Simulation summary

a (010)-oriented Zr₃MoC₂N₂ surface (Cm) (8.0 Å thick) was studied in r2SCAN, where its mean nearest-neighbour distance equals 2.098 Å, its film thickness t from the outermost nuclear positions equals 6.521 Å and its min. internuclear distance equals 1.868 Å. a (100)-oriented Ru₄FeIr₄ surface (I4/mmm) (8.0 Å thick) was studied in r2SCAN, where its mean nearest-neighbour distance equals 2.561 Å, its film thickness t from the outermost nuclear positions equals 6.484 Å and its min. internuclear distance equals 2.502 Å. Ba₅Se₄Te (I4/m) was studied in PBE0, where its calculated band gap equals 3.35 eV. Within r2SCAN, a (11-20)-oriented Ni₃GeSi surface (P-6m2) (9.5 Å thick) is found to have a workfunction of 4.98 eV. Within SevenNet-0 (machine-learned potential), a (110)-oriented Ir₅CuAl₄ surface (P4/mmm) (8.4 Å thick) is found to have a γ_surf of 1.84 J/m². Within PBEsol, a (11-20)-oriented Cd₃STe₂ surface (P3m1) (6.6 Å thick) is found to have an ionisation energy of 5.45 eV. Within HISS, a (001)-oriented Bi₂SO₆ surface (C2/c) (15.6 Å thick) is found to have a calculated band gap of 5.06 eV. a (010)-oriented La₃Ru₂Cu₄ surface (C2/m) (6.3 Å thick) was studied in PBEsol, where its calculated band gap equals 0.00 eV. A (11-20) film of Ba2Pt (about 9 Å thick, with Pd for the outermost Pt) was studied in r2SCAN, where its calculated band gap equals 0.00 eV. Within SevenNet-0 (machine-learned potential), a (100)-oriented Ti₂Ag₃ surface (P4/nmm) (10.0 Å thick) is found to have a γ_surf of 1.20 J/m². Within r2SCAN, a neutral hafnium-site vacancy (VHf) in Cs₂Ag₂HfSe₄ (C222) (36 atoms per supercell, pure elements as reference) is found to have an E_f of 7.12 eV. BaYBSe₄ (P2₁/m) was studied in HSE06, where its cell parameter a equals 6.476 Å, its length of lattice vector b equals 6.693 Å and its unit-cell edge length c equals 8.599 Å. Within PBEsol, a (001) thin film of Y₅AuTe₄ (around 9 Å in thickness, indices relative to the ordered structure's axes, outermost Y exchanged for Sc) is found to have an average DOS within approximately ±0.2 eV of the Fermi level of 0.807 states/eV per atom. In the lab, SrTiO3 (cubic perovskite, Pm-3m) shows an ionisation energy of 7.5 eV ((001) face, photoelectron spectroscopy). a (010)-oriented strontium titanium trioxide surface (P2₁/m) (5.8 Å thick) was studied in WC, where its ionisation energy equals 4.71 eV. Within PBEsol+DMFT, Ni₆AlCu (C2/m) is found to have a highest long-lived on-site d-electron moment in the paramagnetic (PM) phase of 0.229 μ_B, a largest instantaneous d-shell magnetic moment of 1.015 μ_B and a quasiparticle mass renormalisation of 1.887. A (100) thin film of YPd₂Si₂ (thickness ~8 Å, Pt replacing the outermost Pd atoms) was studied in PBEsol, where its average DOS within approximately ±0.2 eV of the Fermi level equals 0.497 states/eV per atom. Within HSEsol+SOC, the (010) surface of LiLa2SbO6 (P21/c) (11.5 Å film) is found to have a calculated band gap of 4.01 eV. Within r2SCAN, a (110) thin film of SrSiAs₂ (around 10 Å in thickness, indices relative to the ordered structure's axes, outermost As exchanged for P) is found to have an ionisation energy of 4.31 eV. Within HISS+SOC, a (100)-oriented In₃NSb₂ surface (I-4m2) (6.3 Å thick) (remark: doubtful: it includes the strain energy of another functional's geometry) is found to have a γ_surf of 0.46 J/m². Within HSE06, Ba8As4SeS (F-43m) is found to have an electron effective mass m* of 0.40 mₑ. a (111)-oriented Sc₂Ni₆B surface (Fm-3m) (17.3 Å thick) was studied in v2-sregTM, where its workfunction equals 4.50 eV. Cd substituting for Ag in KAgC2 (P4/mmm) (1 in 8) was studied in HSE06, where its calculated largest energy gap near the Fermi level equals 3.067 eV and its calculated energy separation between the highest filled and lowest empty states equals 0.000 eV. Within HISS+SOC, a (100) thin film of HgZnS₂ (~10 Å thick, indexed on the ordered crystal's axes) is found to have a calculated lowest direct band-gap energy E_dir of 2.697 eV. In experiments on SrRu2O6 (P-31m), the band gap is 0.4 eV (single crystal, 10 K, Ru L3 RIXS). SrRu2O6 (P-31m) was studied in r2SCAN+rVV10, where its calculated band gap equals 0.00 eV. Within r2SCAN, a titanium substitutional on hafnium (TiHf) in HfTa₂AlC₂ (P6₃/mmc) (with 12.5% titanium) is found to have an average DOS within approximately ±0.4 eV of the Fermi level of 0.268 states/eV per atom. Within PBEsol, In₈P₂SnAs₅ (P2) (two solute atoms far from each other) (remark: doubtful: the reference from which the result counts may be unsound) is found to have an E(pair) − E(isolated defects) of 0.117 eV. Within r2SCAN+SOC, a (001)-oriented WRh₂ surface (I4₁/amd) (17.2 Å thick) is found to have a γ_surf of 3.31 J/m². a (100)-oriented Ti₂Ni₂Al surface (P4/mbm) (13.4 Å thick) was studied in MS-B86bl, where its workfunction equals 3.69 eV. a (110)-oriented MoNi₂Cu surface (P4/mmm) (7.3 Å thick) was studied in r2SCAN, where its workfunction equals 4.54 eV. Sn₄GeSi₉ (Cm) was studied in LDA, where its average DOS within approximately ±0.4 eV of the Fermi level equals 0.175 states/eV per atom. Within PBEsol, a palladium substitutional on platinum (PdPt) in BaMgPt₂Al (I-4m2) (substituted fraction x = 1/10) is found to have a substitutional energy of 0.50 eV. The (100) surface of Na2SrCoO4 (I-4) (14.2 Å film) was studied in r2SCAN+rVV10, where its net spin moment equals 0.38 μB per atom.